| Compound | Space group | Case | lab value | Method | Remark | Result |
|---|---|---|---|---|---|---|
| Zr2PdLi3Al2 | P3m1 | on the lattice of Zr2PdCu3Al2 | - | SOGGA | - | average DOS within approximately ±0.2 eV of the Fermi level 0.641 states/eV per atom |
| SrTaSb2 | R-3m | - | - | DFT (PBEsol) | - | average DOS within approximately ±0.2 eV of the Fermi level 0.661 states/eV per atom; avg. Fermi velocity vF 3.567 10⁵ m/s |
| CuInBr4 | C2/m | +2.4% biaxial strain in (100), no Poisson relaxation | - | rev-vdW-DF2 | - | theoretical minimum direct band gap 0.317 eV |
| Cu2TiSe2Te | Imm2 | biaxial ε∥ = +1.5%, (001) plane | - | hybrid DFT (HSE06) | - | theoretical minimum direct band gap 1.484 eV; elastic strain energy 1.606 meV per atom; mean in-plane stress (negative in compression) 0.848 GPa |
| Cs2PbF2Br4 | I4/mmm | on the lattice of Cs2PbF2Cl4 | - | hybrid DFT (HSE06) | - | effective mass of electrons 0.43 m_e |
| NiV2Ge2 | C2/m | - | - | SevenNet-l3i5 (machine-learned potential) | - | lowest zone-center optical phonon frequency (negative if imaginary) 81.86 cm^-1 |
| YLuN2 | P-3m1 | external pressure of 16 GPa | - | MS1 | doubtful | extinction coefficient κ (λ = 589 nm) 0.876 |
| GeSi3C3 | R3m | external pressure of 5 GPa | - | GFN1-xTB (tight binding) | - | average DOS within approximately ±0.4 eV of the Fermi level 0.207 states/eV per atom |
| PdCo2B | Cmcm | - | - | GAM | doubtful | mean atomic volume 10.4 Å3/atom |
| Zr4WGe3 | I4/mcm | - | - | r²SCAN+SOC | doubtful: it includes the strain energy of another functional's geometry | formation energy per atom -0.72 eV atom⁻¹ |
| Se | C2/m | - | Se (P21/c): volume = 30.28 Å³/atom (diffraction) | r²SCAN+rVV10 | - | mean atomic volume 27.3 Å3/atom |
| SNF3 | Pnma | external pressure of 6 GPa | - | HSE06+D3 | - | mean atomic volume 11.8 Å3/atom |